Computed values

With PBE, we obtain for the (010) surface of FeB-type TiSi [Pnma] (3.6 Å film) a mean NN distance of 2.489 Å, a vertical distance between the film's topmost and bottommost nuclei of 2.116 Å and a separation of the closest pair of atoms of 2.399 Å.
Calculations on 2H-Si with PBE yield a calculated bandgap energy of 0.4 eV. In experiments on Si (P63/mmc), the band gap is 1.2 eV (4-layer polytype, optical transmission).
Calculations on MgCdIn4O8 [F-43m] with r2SCAN yield a G_Hill of 54.70 GPa, a VRH-averaged elastic modulus E of 146.0 GPa, a highest phonon frequency at q = 0 for the cell used in the calculation of 627.2 cm⁻¹, a ΔE_mix vs. Fd-3m CdIn₂O₄ and Fd-3m MgIn₂O₄ of 9.443 meV atom⁻¹, a Poisson's ratio (Voigt–Reuss–Hill average) of 0.335 and a longitudinal wave velocity of the polycrystalline aggregate of 5.853 km/s.
With PBE, we obtain for fluorite-type CoSi2 [Fm-3m] a mean atomic volume of 13 Å³/atom. In the lab, it shows a volume of 12.87 Å³/atom (diffraction).